Q: What does HISS give for HfLi2Au2Hg intermetallic [Cm, no. 8]?
A: The average DOS within approximately ±0.4 eV of the Fermi level is 0.288 states/eV per atom.

Task: estimate the MS-PBEl result for the titanium niobium silicide Ti3Nb3Si2 [Pmm2, no. 25] (SL with (m, n) = (1, 1)).
Answer: average DOS within approximately ±0.4 eV of the Fermi level 0.865 states/eV per atom

Task: estimate the r2SCAN result for TiNbFe3Pt3 intermetallic [Pmm2, no. 25] (SL with (m, n) = (1, 1)) (remark: doubtful).
Answer: average DOS within approximately ±0.4 eV of the Fermi level 0.512 states/eV per atom, spin polarization P close to the Fermi level -67.24 % and maximum local spin moment 2.731 μB

Q: What does r2SCAN give for PtMn4 intermetallic [I4/m, no. 87] (remark: not the ground state; doubtful)?
A: The average DOS within approximately ±0.4 eV of the Fermi level is 1.387 states/eV per atom.

Task: estimate the LDA result for VSe2 [P-3m1] (remark: not the ground state; doubtful).
Answer: average DOS within approximately ±0.4 eV of the Fermi level 0.680 states/eV per atom

Q: What does r2SCAN give for Pd2In3Ga intermetallic [Pn-3m, no. 224] (remark: doubtful)?
A: The average DOS within approximately ±0.4 eV of the Fermi level is 0.322 states/eV per atom.

Q: What does r2SCAN give for BaCaAu6Ga2 intermetallic [P4mm, no. 99] (SL with (m, n) = (1, 1))?
A: The average DOS within approximately ±0.4 eV of the Fermi level is 0.381 states/eV per atom.

Q: What does MS0 give for NbMoW6 intermetallic [Pmmn, no. 59] (SL with (m, n) = (2, 2))?
A: The average DOS within approximately ±0.4 eV of the Fermi level is 0.451 states/eV per atom.

Q: What does PBEsol give for ZrTiGaC [Pm] (1 + 1 superlattice)?
A: The average DOS within approximately ±0.4 eV of the Fermi level is 0.466 states/eV per atom.

Q: What does PBEsol give for Rh2Cu3Ni3 intermetallic [Pmmn, no. 59] (SL with (m, n) = (2, 2))?
A: The average DOS within approximately ±0.4 eV of the Fermi level is 1.347 states/eV per atom, the spin polarization P close to the Fermi level is -21.62 % and the maximum local spin moment is 0.524 μB.

Q: What does optB86b-vdW give for PdNiCaGeSi [Pma2, no. 28] (SL with (m, n) = (2, 2))?
A: The average DOS within approximately ±0.4 eV of the Fermi level is 0.515 states/eV per atom.

Q: What does r2SCAN give for TaNbWAl [P4/mmm] (4 + 4 superlattice) (remark: doubtful: the k-mesh, or the interpolation on it, may be too coarse)?
A: The average DOS within approximately ±0.4 eV of the Fermi level is 0.622 states/eV per atom.

Task: estimate the PBEsol result for Mg2Y3Zn intermetallic [P-3m1, no. 164].
Answer: average DOS within approximately ±0.4 eV of the Fermi level 0.992 states/eV per atom

Q: What does TM give for PtAg3 intermetallic [Pm-3m, no. 221] (remark: doubtful)?
A: The average DOS within approximately ±0.4 eV of the Fermi level is 0.292 states/eV per atom.

Task: estimate the HSE06 result for the nickel antimonide Ni3Sb [P6_3/mmc, no. 194].
Answer: average DOS within approximately ±0.4 eV of the Fermi level 0.447 states/eV per atom

Task: estimate the r2SCAN result for WIr2 [C2/m].
Answer: average DOS within approximately ±0.4 eV of the Fermi level 0.787 states/eV per atom

Q: What does SCAN give for RuSn2 intermetallic [I4/mcm, no. 140]?
A: The average DOS within approximately ±0.4 eV of the Fermi level is 0.641 states/eV per atom.

Q: What does HSE06 give for CsCl-type RuSi [Pm-3m, no. 221]?
A: The average DOS within approximately ±0.4 eV of the Fermi level is 0.093 states/eV per atom.

Q: What does r2SCAN give for full-Heusler AlCo2Fe?
A: The average DOS within approximately ±0.4 eV of the Fermi level is 0.358 states/eV per atom, the spin polarization P close to the Fermi level is 4.40 % and the maximum local spin moment is 2.898 μB.
Experiment gives CoFe0.5Al0.5 (Pm-3m) an ordered moment of 2.68 μB (film, 10 nm, for Fe, 300 K, XMCD sum rules).

Q: What does HSE06 give for Ti2MgZnGa2 intermetallic [P-6m2, no. 187] (SL with (m, n) = (1, 1))?
A: The average DOS within approximately ±0.4 eV of the Fermi level is 0.337 states/eV per atom, the G_Hill is 72.21 GPa, the Hill-averaged Young's modulus is 175.2 GPa, the Voigt-Reuss-Hill Poisson ratio ν_VRH is 0.213, the longitudinal wave speed cL in a polycrystal is 5.949 km/s and the polycrystalline transverse sound velocity is 3.591 km/s.

Task: estimate the r2SCAN result for Sc4Co3Ga intermetallic [P4/mmm, no. 123].
Answer: average DOS within approximately ±0.4 eV of the Fermi level 0.395 states/eV per atom, spin polarization P close to the Fermi level 16.26 % and maximum local spin moment 1.185 μB

Task: estimate the HSEsol result for L12 Pt3Ti [Pm-3m, no. 221] (remark: doubtful: the average over energy may be far from the value at the Fermi level itself, and can even change the other way).
Answer: average DOS within approximately ±0.4 eV of the Fermi level 0.317 states/eV per atom

Task: estimate the r2SCAN+SOC result for Cu2GeSTe2 [Imm2].
Answer: average DOS within approximately ±0.4 eV of the Fermi level 0.291 states/eV per atom

Task: estimate the r2SCAN result for the cobalt nickel palladium silicide Co2NiPdSi4 [P1, no. 1] (SL with (m, n) = (2, 2)).
Answer: average DOS within approximately ±0.4 eV of the Fermi level 0.348 states/eV per atom